Relaxed structures from a DFT study of Er on Ta's site in SrBi2Ta2O9 (Cmc21)

They can include metastable forms and reference structures, such as a clean host or a free molecule. Learned potentials proposed many of the starting structures, and made any amorphous part.

A periodic cell (Bi36ErO162Sr18Ta35), relaxed in r2SCAN:
252
Lattice="12.5713 8.3291 0 12.5713 -8.3291 0 0 0 -16.6749" pbc="T T T"
Bi 5.156 1.583 -16.47
Bi 7.551 -1.237 -16.375
Bi 17.615 -1.111 -16.396
Bi 7.644 4.402 -16.401
Bi 20.178 1.602 -16.26
Bi 17.627 4.342 -16.299
O 2.201 0.071 -15.651
O 14.706 -2.637 -15.561
O 10.426 -2.668 -15.539
O 22.999 0.096 -15.54
O 10.475 2.858 -15.534
O 14.715 2.864 -15.539
O 10.892 -5.471 -15.383
O 14.335 -5.386 -15.415
O 10.903 0.064 -15.401
O 14.29 0.072 -15.376
O 10.912 5.618 -15.402
O 14.293 5.604 -15.39
O 6.275 3.029 -15.269
O 18.898 -2.632 -15.174
O 6.333 0.148 -15.197
O 6.308 -2.639 -15.124
O 18.886 0.116 -15.13
O 18.862 2.883 -15.092
O 8.656 4.58 -14.185
O 12.513 -7.196 -14.065
O 12.554 -1.651 -14.075
O 16.555 -1.071 -14.096
O 8.642 -0.902 -14.133
O 21.206 1.806 -14.143
O 12.587 3.905 -14.095
O 16.535 4.548 -14.094
Ta 10.531 -6.939 -13.991
Sr 12.624 -4.188 -13.95
Ta 10.51 -1.387 -14.014
Ta 14.703 -1.383 -14.006
Er 2.31 1.42 -13.96
Sr 12.582 1.392 -13.98
Ta 10.495 4.18 -14.021
Ta 14.68 4.169 -14.001
Sr 12.634 6.957 -13.964
Bi 17.633 -4.019 -13.903
Bi 7.584 1.043 -13.584
O 4.453 1.735 -13.609
Bi 7.605 -4.399 -13.485
Bi 5.028 -1.636 -13.493
Bi 20.192 -1.581 -13.494
Bi 17.638 1.173 -13.528
O 5.577 2.325 -12.873
O 10.385 -2.856 -12.752
O 14.71 2.644 -12.773
O 10.453 2.696 -12.752
O 14.709 -2.848 -12.728
O 2.089 -0.285 -12.72
O 22.962 -0.101 -12.736
O 10.858 -5.607 -12.596
O 10.874 -0.057 -12.619
O 14.272 -0.07 -12.614
O 14.271 5.402 -12.555
O 10.885 5.491 -12.622
O 14.2 -5.525 -12.488
O 18.911 -3.029 -12.462
O 6.351 -0.217 -12.366
O 6.292 -2.941 -12.305
O 18.881 -0.161 -12.329
O 18.871 2.617 -12.325
O 8.611 -4.6 -11.322
O 3.977 -1.845 -11.268
O 21.192 -1.845 -11.335
O 8.606 1 -11.349
O 16.521 0.959 -11.291
O 12.566 1.621 -11.302
O 12.533 7.168 -11.258
Sr 12.587 -6.944 -11.209
Ta 10.486 -4.162 -11.212
Ta 14.718 -4.196 -11.206
O 12.485 -3.861 -11.247
Sr 12.577 -1.381 -11.19
Ta 10.455 1.373 -11.238
Ta 14.671 1.372 -11.233
Sr 12.555 4.136 -11.192
Ta 10.506 6.927 -11.219
Ta 14.706 6.906 -11.217
O 16.528 -4.56 -11.089
Bi 7.533 -1.235 -10.723
Bi 17.565 -1.185 -10.71
Bi 20.145 1.561 -10.735
Bi 17.599 4.306 -10.742
Bi 4.868 1.569 -10.607
Bi 7.645 4.4 -10.649
O 10.361 -2.677 -9.951
O 14.61 -2.644 -9.965
O 2.139 0.077 -9.958
O 22.986 0.079 -9.959
O 10.426 2.856 -9.976
O 14.683 2.866 -9.982
O 10.851 -5.5 -9.815
O 14.217 -5.471 -9.777
O 10.84 0.059 -9.835
O 14.255 0.075 -9.824
O 10.853 5.597 -9.829
O 14.213 5.576 -9.801
O 18.88 -2.658 -9.566
O 6.3 2.847 -9.639
O 6.294 -2.719 -9.534
O 6.235 0.053 -9.527
O 18.855 0.095 -9.536
O 18.861 2.849 -9.536
O 16.514 -1.01 -8.576
O 3.922 1.779 -8.564
O 8.613 4.549 -8.6
O 12.568 -7.214 -8.529
O 12.536 -1.611 -8.512
Ta 14.656 -1.379 -8.46
O 8.596 -0.983 -8.481
O 21.177 1.757 -8.507
O 12.528 3.89 -8.508
Ta 14.679 4.181 -8.458
O 16.523 4.519 -8.53
Ta 10.452 -6.926 -8.442
Ta 14.606 -6.929 -8.438
Sr 12.559 -4.13 -8.423
Ta 10.449 -1.372 -8.44
Sr 12.56 1.376 -8.42
Ta 10.495 4.159 -8.437
Sr 12.559 6.932 -8.412
Bi 7.547 -4.328 -7.971
Bi 17.61 -4.307 -7.978
Bi 5.029 -1.56 -7.977
Bi 7.548 1.191 -7.982
Bi 17.606 1.247 -7.967
Bi 20.119 -1.508 -7.95
O 10.445 -2.866 -7.185
O 14.674 -2.87 -7.207
O 2.108 -0.101 -7.199
O 23.029 -0.091 -7.188
O 10.408 2.68 -7.192
O 14.66 2.672 -7.209
O 14.261 -0.064 -7.051
O 10.883 -5.62 -7.05
O 14.255 -5.631 -7.03
O 10.858 -0.053 -7.047
O 10.845 5.483 -7.049
O 14.261 5.476 -7.049
O 6.308 -2.858 -6.772
O 18.851 -2.849 -6.792
O 6.258 -0.089 -6.768
O 18.87 -0.069 -6.773
O 6.298 2.692 -6.816
O 18.844 2.702 -6.766
O 8.627 -4.559 -5.766
O 16.524 -4.527 -5.812
O 3.948 -1.782 -5.769
O 21.189 -1.75 -5.768
O 8.602 1.001 -5.774
O 16.518 1.011 -5.774
O 12.565 7.179 -5.752
Ta 10.476 -4.176 -5.666
Ta 14.67 -4.168 -5.672
O 12.57 -3.91 -5.745
Ta 10.456 1.374 -5.664
Ta 14.667 1.381 -5.686
O 12.552 1.639 -5.746
Ta 10.475 6.939 -5.661
Ta 14.675 6.928 -5.673
Sr 12.572 -6.951 -5.623
Sr 12.564 -1.387 -5.649
Sr 12.574 4.153 -5.64
Bi 7.537 -1.223 -5.214
Bi 17.594 -1.189 -5.184
Bi 5.038 1.575 -5.213
Bi 20.138 1.584 -5.192
Bi 17.603 4.344 -5.196
Bi 7.563 4.355 -5.212
O 10.438 -2.684 -4.416
O 14.695 -2.668 -4.439
O 2.121 0.11 -4.449
O 23.032 0.096 -4.411
O 10.433 2.868 -4.416
O 14.692 2.872 -4.432
O 10.885 -5.483 -4.269
O 14.287 -5.476 -4.274
O 10.853 0.065 -4.272
O 14.259 0.074 -4.285
O 10.876 5.615 -4.277
O 14.269 5.619 -4.277
O 6.303 -2.687 -4.005
O 18.864 -2.665 -4.017
O 6.281 0.103 -4.015
O 18.88 0.109 -4.002
O 6.318 2.883 -4.038
O 18.852 2.868 -3.989
O 12.584 -7.179 -2.981
O 12.56 -1.622 -2.99
O 8.618 -0.992 -2.972
O 16.529 -1 -3.014
O 3.966 1.784 -3.001
O 21.212 1.788 -2.997
O 12.573 3.9 -2.994
O 8.628 4.558 -3.002
O 16.525 4.57 -2.994
Ta 10.494 -6.921 -2.877
Sr 12.593 -4.148 -2.863
Ta 10.476 -1.382 -2.89
Ta 14.677 -1.359 -2.91
Ta 2.121 1.397 -2.896
Sr 12.574 1.391 -2.874
Ta 10.481 4.179 -2.892
Ta 14.67 4.175 -2.897
Sr 12.583 6.954 -2.865
Bi 17.614 -4.296 -2.459
Bi 20.149 -1.538 -2.453
Bi 7.584 1.188 -2.498
Bi 7.578 -4.339 -2.403
Bi 5.005 -1.596 -2.424
Bi 17.636 1.268 -2.44
O 14.664 -2.848 -1.68
O 2.14 -0.137 -1.71
O 10.451 -2.867 -1.641
O 23.035 -0.096 -1.648
O 10.47 2.688 -1.636
O 14.714 2.675 -1.65
O 10.901 -5.62 -1.484
O 14.294 -5.616 -1.501
O 10.888 -0.062 -1.499
O 14.281 -0.062 -1.502
O 10.889 5.485 -1.5
O 14.236 5.459 -1.515
O 18.881 -2.857 -1.261
O 18.892 -0.078 -1.258
O 6.328 2.676 -1.304
O 6.331 -2.841 -1.218
O 6.266 -0.044 -1.227
O 18.858 2.709 -1.217
O 16.563 -4.471 -0.289
O 3.969 -1.824 -0.284
O 8.643 -4.55 -0.23
O 12.573 -3.891 -0.21
O 21.215 -1.771 -0.235
O 8.635 1.011 -0.239
O 16.535 0.985 -0.218
O 12.6 1.63 -0.198
O 12.582 7.198 -0.202
Ta 10.506 -4.176 -0.105
Ta 14.706 -4.157 -0.131
Ta 2.127 -1.405 -0.123
Sr 12.599 -1.387 -0.093
Ta 10.477 1.369 -0.119
Ta 14.675 1.381 -0.115
Sr 12.584 4.149 -0.087
Ta 10.506 6.945 -0.11
Sr 12.652 -6.933 -0.027

A periodic cell (Bi36ErO162Sr18Ta35, charge -2), relaxed in r2SCAN:
252
Lattice="12.5713 8.3291 0 12.5713 -8.3291 0 0 0 -16.6749" pbc="T T T"
Bi 7.546 -1.223 -16.318
Bi 17.632 -1.22 -16.305
Bi 20.154 1.578 -16.26
Bi 17.604 4.336 -16.312
Bi 7.594 4.363 -16.346
Bi 5.039 1.59 -16.204
O 2.161 0.094 -15.716
O 14.698 -2.628 -15.57
O 10.446 -2.681 -15.532
O 22.934 0.091 -15.546
O 10.443 2.86 -15.523
O 14.687 2.872 -15.548
O 10.872 -5.478 -15.393
O 14.191 -5.373 -15.436
O 10.875 0.063 -15.393
O 14.261 0.082 -15.385
O 10.871 5.616 -15.395
O 14.273 5.613 -15.387
O 6.285 -2.67 -15.115
O 18.909 -2.647 -15.141
O 6.298 0.081 -15.109
O 18.878 0.107 -15.102
O 6.413 2.912 -15.135
O 18.848 2.88 -15.102
O 12.449 -7.246 -14.1
O 12.567 -1.637 -14.09
O 8.629 -0.993 -14.097
O 16.522 -0.987 -14.1
O 21.179 1.823 -14.141
O 4.261 1.871 -14.1
O 12.568 3.915 -14.097
O 8.634 4.572 -14.098
O 16.518 4.556 -14.098
Ta 10.497 -6.947 -13.993
Sr 12.562 -4.159 -13.957
Ta 10.475 -1.378 -14.009
Ta 14.678 -1.376 -14.014
Er 2.196 1.41 -14.004
Sr 12.572 1.396 -13.983
Ta 10.474 4.182 -14.008
Ta 14.671 4.173 -14.004
Sr 12.603 6.936 -13.954
Bi 17.632 -4.404 -13.564
Bi 7.572 -4.369 -13.518
Bi 5.04 -1.581 -13.51
Bi 20.139 -1.565 -13.513
Bi 7.563 1.193 -13.517
Bi 17.605 1.213 -13.531
O 14.694 2.642 -12.786
O 10.437 -2.863 -12.747
O 14.683 -2.841 -12.739
O 2.106 -0.301 -12.743
O 22.946 -0.097 -12.731
O 10.447 2.694 -12.743
O 10.855 -5.61 -12.599
O 10.88 -0.057 -12.617
O 14.253 -0.064 -12.614
O 14.263 5.395 -12.554
O 10.878 5.492 -12.61
O 14.133 -5.524 -12.506
O 6.306 -2.875 -12.317
O 18.877 -2.838 -12.295
O 6.283 -0.097 -12.319
O 18.876 -0.085 -12.33
O 6.367 2.714 -12.296
O 18.853 2.674 -12.328
O 8.612 -4.562 -11.325
O 16.529 -4.56 -11.325
O 3.973 -1.832 -11.261
O 21.196 -1.794 -11.292
O 8.629 0.981 -11.332
O 16.52 0.994 -11.331
O 12.562 1.635 -11.303
O 12.543 7.168 -11.27
Sr 12.57 -6.958 -11.191
Ta 10.473 -4.169 -11.217
Ta 14.681 -4.2 -11.242
O 12.514 -3.862 -11.225
Sr 12.578 -1.389 -11.198
Ta 10.474 1.374 -11.229
Ta 14.677 1.371 -11.241
Sr 12.553 4.148 -11.18
Ta 10.476 6.925 -11.216
Ta 14.698 6.913 -11.225
Bi 17.623 -1.234 -10.77
Bi 5.06 1.57 -10.755
Bi 7.551 4.349 -10.768
Bi 7.55 -1.226 -10.736
Bi 20.119 1.563 -10.746
Bi 17.602 4.338 -10.745
O 10.376 -2.679 -9.958
O 14.661 -2.664 -9.967
O 2.119 0.077 -9.965
O 23.013 0.082 -9.956
O 10.434 2.854 -9.96
O 14.686 2.863 -9.987
O 10.858 -5.498 -9.825
O 14.274 -5.472 -9.791
O 10.869 0.056 -9.835
O 14.262 0.068 -9.832
O 10.854 5.593 -9.821
O 14.217 5.578 -9.806
O 6.275 0.085 -9.552
O 18.877 0.076 -9.556
O 6.31 -2.701 -9.539
O 18.837 -2.701 -9.54
O 6.311 2.864 -9.542
O 18.847 2.853 -9.541
O 3.956 1.76 -8.554
O 16.516 4.541 -8.551
O 12.568 -7.191 -8.528
Ta 14.679 -6.93 -8.456
O 12.547 -1.633 -8.522
Ta 14.676 -1.387 -8.468
O 8.611 -0.985 -8.536
O 16.519 -1.005 -8.541
O 21.19 1.766 -8.532
O 12.553 3.889 -8.503
Ta 14.665 4.178 -8.462
O 8.612 4.548 -8.5
Ta 10.468 -6.929 -8.445
Sr 12.576 -4.152 -8.431
Ta 10.462 -1.378 -8.449
Sr 12.566 1.387 -8.422
Ta 10.457 4.17 -8.439
Sr 12.57 6.945 -8.428
Bi 7.539 -4.351 -7.968
Bi 17.609 -4.342 -7.974
Bi 5.03 -1.572 -7.966
Bi 20.114 -1.579 -7.971
Bi 7.541 1.208 -7.965
Bi 17.604 1.195 -7.975
O 10.442 -2.865 -7.187
O 14.679 -2.872 -7.2
O 2.114 -0.109 -7.213
O 23.027 -0.088 -7.184
O 10.433 2.681 -7.181
O 14.677 2.669 -7.207
O 10.879 -5.614 -7.054
O 10.86 -0.06 -7.053
O 14.25 -0.068 -7.059
O 10.877 5.491 -7.052
O 14.273 -5.633 -7.04
O 14.265 5.477 -7.049
O 6.298 -2.877 -6.772
O 18.837 -2.871 -6.771
O 6.264 -0.096 -6.777
O 18.872 -0.099 -6.774
O 6.3 2.684 -6.771
O 18.839 2.677 -6.769
O 8.625 -4.562 -5.771
O 16.52 -4.545 -5.776
O 12.568 -3.92 -5.754
O 3.949 -1.779 -5.779
O 21.194 -1.773 -5.773
O 8.61 0.993 -5.769
O 16.514 0.993 -5.783
Ta 10.473 -4.18 -5.673
Ta 14.672 -4.18 -5.675
Sr 12.567 -1.399 -5.655
Ta 10.461 1.372 -5.668
Ta 14.666 1.369 -5.692
O 12.556 1.633 -5.749
Sr 12.57 4.147 -5.653
Ta 10.47 6.927 -5.672
Ta 14.672 6.93 -5.681
O 12.571 7.183 -5.749
Sr 12.576 -6.954 -5.647
Bi 7.54 -1.21 -5.185
Bi 17.598 -1.215 -5.186
Bi 5.023 1.562 -5.189
Bi 20.113 1.561 -5.19
Bi 7.537 4.334 -5.188
Bi 17.605 4.334 -5.181
O 2.12 0.117 -4.468
O 10.455 -2.695 -4.415
O 14.682 -2.676 -4.434
O 23.03 0.081 -4.411
O 10.431 2.854 -4.409
O 14.679 2.862 -4.434
O 10.881 -5.495 -4.279
O 14.268 -5.483 -4.275
O 10.871 0.055 -4.28
O 14.252 0.064 -4.285
O 10.873 5.607 -4.281
O 14.269 5.618 -4.279
O 6.302 -2.688 -3.994
O 18.842 -2.684 -3.998
O 6.267 0.097 -4.002
O 18.868 0.095 -3.998
O 6.299 2.865 -4.003
O 18.847 2.863 -3.993
O 12.578 -7.189 -2.981
O 12.56 -1.632 -2.975
O 8.621 -1.007 -3.02
O 16.515 -0.997 -3.01
O 3.954 1.761 -3.013
O 21.202 1.768 -3.002
O 12.557 3.895 -2.998
O 16.514 4.535 -3
O 8.621 4.553 -3.002
Ta 10.482 -6.928 -2.892
Sr 12.58 -4.154 -2.867
Ta 10.466 -1.383 -2.894
Ta 14.668 -1.372 -2.905
Ta 2.105 1.388 -2.898
Sr 12.566 1.389 -2.875
Ta 10.472 4.177 -2.894
Ta 14.665 4.167 -2.906
Sr 12.568 6.946 -2.871
Bi 7.557 -4.351 -2.393
Bi 17.609 -4.347 -2.394
Bi 5.036 -1.565 -2.405
Bi 20.12 -1.553 -2.42
Bi 7.538 1.219 -2.407
Bi 17.61 1.218 -2.398
O 14.675 -2.864 -1.678
O 2.124 -0.166 -1.739
O 14.681 2.671 -1.653
O 10.413 -2.863 -1.645
O 23.037 -0.091 -1.646
O 10.445 2.691 -1.628
O 10.883 -5.62 -1.498
O 14.291 -5.628 -1.502
O 10.868 -0.062 -1.5
O 14.264 -0.064 -1.5
O 14.219 5.449 -1.518
O 10.878 5.482 -1.504
O 6.31 -2.882 -1.21
O 18.848 -2.86 -1.222
O 6.302 -0.128 -1.233
O 18.87 -0.106 -1.222
O 6.338 2.709 -1.228
O 18.848 2.683 -1.212
O 12.546 -3.872 -0.253
O 3.955 -1.835 -0.264
O 21.205 -1.767 -0.27
O 8.63 -4.555 -0.229
O 16.538 -4.517 -0.208
O 8.624 0.994 -0.22
O 16.519 1.009 -0.221
O 12.564 1.634 -0.196
O 12.557 7.185 -0.199
Sr 12.6 -6.946 -0.053
Ta 10.491 -4.176 -0.111
Ta 14.681 -4.162 -0.117
Sr 12.575 -1.384 -0.088
Ta 10.469 1.375 -0.115
Ta 14.673 1.378 -0.117
Sr 12.566 4.153 -0.085
Ta 10.482 6.943 -0.114
Ta 14.681 6.913 -0.138

A periodic cell (Bi36ErO162Sr18Ta35, charge -1, atomic moments summing to 0.9 μB), relaxed in r2SCAN:
252
Lattice="12.5713 8.3291 0 12.5713 -8.3291 0 0 0 -16.6749" pbc="T T T"
Bi 7.612 4.386 -16.353
Bi 7.527 -1.212 -16.32
Bi 17.609 -1.205 -16.319
Bi 5.083 1.629 -16.28
Bi 20.148 1.581 -16.282
Bi 17.602 4.339 -16.323
O 2.2 0.114 -15.739
O 14.698 -2.622 -15.589
O 22.948 0.097 -15.558
O 14.691 2.877 -15.559
O 14.175 -5.367 -15.458
O 10.44 -2.677 -15.549
O 10.442 2.867 -15.539
O 10.873 -5.474 -15.407
O 10.861 0.069 -15.409
O 14.258 0.087 -15.403
O 10.881 5.619 -15.41
O 14.28 5.621 -15.397
O 6.285 -2.674 -15.122
O 18.86 -2.682 -15.123
O 6.282 0.1 -15.108
O 18.886 0.088 -15.115
O 6.443 2.914 -15.137
O 18.844 2.87 -15.111
O 12.462 -7.244 -14.112
O 12.556 -1.621 -14.119
O 8.622 -1 -14.101
O 16.521 -0.993 -14.12
O 21.179 1.811 -14.149
O 4.23 2.048 -14.089
O 12.569 3.919 -14.108
O 8.637 4.594 -14.136
O 16.522 4.561 -14.108
Ta 10.497 -6.936 -14.008
Sr 12.558 -4.144 -13.979
Ta 10.482 -1.376 -14.026
Ta 14.674 -1.364 -14.037
Er 2.168 1.424 -14.024
Sr 12.568 1.402 -14.002
Ta 10.475 4.185 -14.023
Ta 14.672 4.178 -14.017
Sr 12.602 6.936 -13.967
Bi 7.569 -4.374 -13.529
Bi 17.772 -4.42 -13.509
Bi 5.032 -1.6 -13.505
Bi 20.139 -1.538 -13.544
Bi 7.612 1.138 -13.522
Bi 17.611 1.204 -13.535
O 10.451 -2.862 -12.763
O 14.641 -2.824 -12.763
O 2.15 -0.301 -12.775
O 10.441 2.696 -12.757
O 14.699 2.65 -12.794
O 22.95 -0.094 -12.749
O 10.865 -5.603 -12.613
O 10.879 -0.054 -12.633
O 14.255 -0.053 -12.634
O 14.263 5.401 -12.569
O 10.879 5.494 -12.624
O 14.117 -5.518 -12.523
O 6.307 -2.889 -12.323
O 18.881 -2.873 -12.342
O 6.289 -0.106 -12.319
O 18.878 -0.107 -12.338
O 6.43 2.679 -12.28
O 18.856 2.663 -12.336
O 16.549 -4.497 -11.482
O 8.619 -4.562 -11.336
Ta 14.676 -4.184 -11.278
O 3.979 -1.837 -11.276
O 21.188 -1.791 -11.338
O 8.639 0.962 -11.341
O 16.523 0.989 -11.337
Ta 14.676 1.377 -11.255
O 12.565 1.639 -11.317
O 12.551 7.179 -11.295
Sr 12.572 -6.948 -11.195
Ta 10.476 -4.163 -11.229
O 12.529 -3.857 -11.224
Ta 2.131 -1.409 -11.245
Sr 12.583 -1.382 -11.214
Ta 10.481 1.375 -11.24
Sr 12.557 4.154 -11.197
Ta 10.473 6.931 -11.236
Bi 7.564 -1.245 -10.736
Bi 17.591 -1.203 -10.736
Bi 5.095 1.537 -10.736
Bi 20.125 1.567 -10.748
Bi 7.596 4.335 -10.698
Bi 17.601 4.333 -10.745
O 10.381 -2.672 -9.976
O 14.689 -2.659 -9.985
O 2.127 0.086 -9.985
O 23.017 0.085 -9.969
O 10.43 2.859 -9.976
O 14.687 2.863 -9.993
O 10.862 -5.49 -9.837
O 14.341 -5.458 -9.814
O 10.88 0.062 -9.843
O 14.264 0.069 -9.848
O 10.853 5.602 -9.839
O 14.224 5.583 -9.819
O 18.845 -2.686 -9.56
O 6.287 0.083 -9.56
O 18.87 0.094 -9.554
O 6.31 -2.7 -9.542
O 6.319 2.87 -9.537
O 18.856 2.859 -9.545
O 12.585 -7.17 -8.552
O 16.523 -0.992 -8.567
O 3.981 1.741 -8.557
O 16.522 4.542 -8.553
Ta 10.473 -6.923 -8.457
O 12.559 -1.637 -8.54
Ta 10.47 -1.376 -8.461
Ta 14.674 -1.383 -8.48
O 8.617 -0.985 -8.544
Ta 2.124 1.401 -8.468
O 21.196 1.77 -8.544
O 12.55 3.896 -8.522
Ta 14.67 4.186 -8.473
O 8.616 4.546 -8.542
Sr 12.595 -4.158 -8.447
Sr 12.575 1.389 -8.431
Ta 10.477 4.174 -8.45
Sr 12.574 6.957 -8.443
Bi 7.546 -4.339 -7.972
Bi 17.609 -4.341 -7.957
Bi 5.026 -1.573 -7.964
Bi 20.109 -1.552 -7.97
Bi 17.602 1.223 -7.973
Bi 7.559 1.203 -7.947
O 10.453 -2.864 -7.202
O 14.69 -2.867 -7.212
O 2.119 -0.106 -7.229
O 23.041 -0.081 -7.197
O 10.434 2.687 -7.194
O 14.674 2.679 -7.213
O 10.884 -5.611 -7.066
O 14.291 -5.627 -7.057
O 10.868 -0.057 -7.065
O 14.258 -0.064 -7.071
O 10.875 5.495 -7.065
O 14.263 5.482 -7.062
O 6.303 -2.873 -6.774
O 18.841 -2.863 -6.779
O 6.266 -0.095 -6.777
O 18.871 -0.087 -6.779
O 6.309 2.689 -6.764
O 18.846 2.686 -6.773
O 8.631 -4.556 -5.781
O 16.529 -4.534 -5.779
O 12.576 -3.919 -5.765
O 3.95 -1.777 -5.791
O 21.196 -1.761 -5.79
O 8.615 0.999 -5.782
O 16.518 1.004 -5.787
O 12.559 1.637 -5.76
O 12.573 7.189 -5.759
Sr 12.584 -6.945 -5.658
Ta 10.478 -4.175 -5.685
Ta 14.675 -4.173 -5.684
Sr 12.57 -1.396 -5.663
Ta 10.469 1.375 -5.678
Ta 14.668 1.376 -5.7
Sr 12.574 4.154 -5.659
Ta 10.475 6.934 -5.682
Ta 14.671 6.935 -5.691
Bi 7.539 -1.218 -5.192
Bi 17.594 -1.202 -5.191
Bi 5.027 1.568 -5.184
Bi 20.12 1.569 -5.193
Bi 7.543 4.343 -5.187
Bi 17.603 4.334 -5.189
O 2.127 0.123 -4.48
O 10.453 -2.687 -4.429
O 14.686 -2.671 -4.445
O 23.03 0.087 -4.423
O 10.436 2.859 -4.419
O 14.68 2.864 -4.44
O 10.883 -5.49 -4.29
O 14.275 -5.481 -4.289
O 10.871 0.061 -4.291
O 14.253 0.067 -4.298
O 10.874 5.612 -4.294
O 14.272 5.622 -4.29
O 6.301 -2.687 -4.001
O 18.843 -2.673 -4.003
O 6.27 0.097 -4.005
O 18.872 0.1 -4.001
O 6.305 2.873 -3.998
O 18.848 2.868 -3.998
O 12.579 -7.185 -2.992
O 12.559 -1.626 -2.985
O 8.617 -0.991 -3.018
O 16.517 -0.991 -3.018
O 3.957 1.774 -3.009
O 21.203 1.774 -3.011
O 12.56 3.904 -3.003
O 16.517 4.547 -3.007
O 8.622 4.561 -3.009
Ta 10.483 -6.923 -2.904
Sr 12.581 -4.148 -2.881
Ta 10.466 -1.377 -2.905
Ta 14.668 -1.365 -2.917
Ta 2.106 1.393 -2.907
Sr 12.568 1.396 -2.884
Ta 10.472 4.184 -2.905
Ta 14.666 4.176 -2.915
Sr 12.571 6.95 -2.882
Bi 7.56 -4.339 -2.404
Bi 17.606 -4.328 -2.41
Bi 5.026 -1.568 -2.411
Bi 20.116 -1.543 -2.426
Bi 7.543 1.211 -2.424
Bi 17.607 1.227 -2.413
O 2.128 -0.165 -1.755
O 10.409 -2.86 -1.66
O 14.679 -2.859 -1.694
O 23.033 -0.087 -1.656
O 14.69 2.676 -1.663
O 10.445 2.697 -1.642
O 10.883 -5.614 -1.512
O 14.285 -5.622 -1.518
O 10.865 -0.054 -1.515
O 14.267 -0.057 -1.514
O 10.875 5.492 -1.514
O 14.224 5.455 -1.529
O 6.315 -2.867 -1.218
O 18.848 -2.85 -1.225
O 6.272 -0.092 -1.226
O 18.866 -0.093 -1.23
O 6.328 2.711 -1.228
O 18.848 2.692 -1.222
O 12.544 -3.861 -0.271
O 3.958 -1.84 -0.281
O 8.629 -4.557 -0.239
O 16.535 -4.526 -0.233
O 21.2 -1.762 -0.248
O 8.619 1.006 -0.235
O 16.519 0.998 -0.225
O 12.565 1.639 -0.208
O 12.566 7.193 -0.206
Sr 12.596 -6.939 -0.073
Ta 10.488 -4.172 -0.127
Ta 14.676 -4.157 -0.132
Sr 12.571 -1.373 -0.11
Ta 10.464 1.381 -0.129
Ta 14.671 1.386 -0.133
Sr 12.569 4.158 -0.098
Ta 10.486 6.948 -0.123
Ta 14.688 6.923 -0.146

A periodic cell (Bi16ErO72Sr8Ta15), relaxed in HSE06:
112
Lattice="0 0 -11.1166 0 11.1055 -5.5583 12.5713 -2.7764 0" pbc="T T T"
O 10.382 8.427 -15.541
O 1.656 8.408 -15.391
O 6.245 8.537 -15.112
O 12.511 3.931 -14.105
O 8.639 4.615 -14.133
O 3.916 7.339 -14.132
Ta 10.512 4.182 -13.983
Ta 2.072 6.957 -14.021
Sr 0.04 9.734 -13.941
Bi 5.042 4.04 -13.475
Bi 7.579 6.786 -13.453
Bi 5.004 9.527 -13.445
O 10.437 2.689 -12.771
O 2.073 5.44 -12.834
O 10.406 8.237 -12.753
O 1.688 2.679 -12.599
O 10.858 5.498 -12.604
O 1.649 8.18 -12.573
O 6.269 2.605 -12.425
O 6.354 5.41 -12.362
O 6.225 8.161 -12.345
O 3.945 3.853 -11.45
O 8.68 0.96 -11.393
O 12.565 1.668 -11.357
O 8.634 6.569 -11.315
O 12.537 7.189 -11.275
O 3.933 9.251 -11.303
Ta 10.517 1.376 -11.219
Ta 2.095 4.188 -11.246
Sr 12.559 4.162 -11.17
Ta 10.497 6.947 -11.196
Ta 2.084 9.699 -11.224
Sr 0.067 1.399 -11.127
Bi 5.18 1.589 -10.835
Bi 7.607 -1.191 -10.716
Bi 7.666 4.423 -10.74
Bi 4.986 7.191 -10.727
O 2.16 0.073 -10.113
O 10.439 2.858 -9.991
O 2.122 5.687 -10.019
O 10.445 8.426 -9.961
O 1.729 2.954 -9.87
O 10.908 0.076 -9.841
O 10.869 5.609 -9.839
O 1.643 8.372 -9.804
O 6.23 3.086 -9.726
O 6.414 0.219 -9.639
O 6.332 5.701 -9.573
O 6.24 8.461 -9.577
O 8.652 -0.876 -8.589
O 8.658 4.575 -8.615
O 12.486 -1.651 -8.524
O 12.537 3.867 -8.537
O 3.925 7.286 -8.535
Ta 10.562 -1.384 -8.42
Er 2.309 1.432 -8.397
Sr 0.03 4.144 -8.372
Ta 10.493 4.156 -8.429
Sr 12.559 6.933 -8.414
Ta 2.07 6.953 -8.444
Bi 5.08 4.31 -8.27
O 4.471 1.731 -8.085
Bi 7.659 1.016 -7.946
Bi 7.638 6.74 -7.88
Bi 5.046 9.477 -7.921
O 5.558 2.307 -7.35
O 2.086 -0.315 -7.195
O 10.393 2.666 -7.208
O 2.084 5.469 -7.187
O 10.443 8.217 -7.214
O 10.876 5.469 -7.058
O 1.633 8.243 -7.072
O 10.854 -0.065 -7.038
O 1.586 2.808 -6.922
O 6.387 5.28 -6.896
O 6.387 -0.247 -6.819
O 6.291 8.154 -6.785
O 8.617 0.958 -5.778
O 8.65 6.52 -5.808
O 12.538 7.207 -5.758
O 3.926 9.252 -5.797
O 12.461 1.686 -5.677
Ta 10.517 6.951 -5.65
Ta 2.098 9.701 -5.68
Sr 0.003 1.406 -5.622
Ta 10.479 1.403 -5.635
O 3.923 3.785 -5.585
Ta 2.126 4.139 -5.649
Sr 0.003 6.933 -5.633
Bi 7.543 -1.188 -5.124
Bi 5.019 7.185 -5.104
Bi 4.887 1.618 -4.995
Bi 7.659 4.417 -5.029
O 2.127 0.1 -4.447
O 10.343 2.893 -4.413
O 2.017 5.69 -4.425
O 10.839 0.058 -4.254
O 10.874 5.631 -4.281
O 1.646 2.857 -4.228
O 6.29 2.91 -4.099
O 6.282 0.108 -3.974
O 6.368 5.748 -4.01
O 0.004 1.112 -2.986
O 3.908 1.784 -3.022
Ta 10.478 -1.37 -2.861
O 8.635 -0.998 -2.918
Ta 2.03 1.392 -2.879
Sr 0.007 4.186 -2.869
Bi 7.591 1.142 -2.408
O 2.105 -0.143 -1.705
O 10.932 -0.086 -1.492
O 6.298 -0.113 -1.202
